DFT results

an optimally tuned hybrid with spin-orbit coupling run on monoclinic KTl2BS3 (P21/m) finished: calculated E_gap = 2.01 eV
HSE06 hybrid DFT run on rhombohedral Ag2Cd(CO3)2 (R-3) finished: calculated E_gap = 3.03 eV
r2SCAN meta-GGA run on orthorhombic Ga2AlN3 (Cmc21) finished: calculated E_gap = 3.19 eV; vs observed: Ga2AlN3 (alloy, P63mc): band gap = 4.09 eV (film, photoluminescence peak)
r2SCAN meta-GGA run on orthorhombic DyIr6B4 (Pmmm) (remark: 4f levels left out) finished: calculated E_gap = 0.00 eV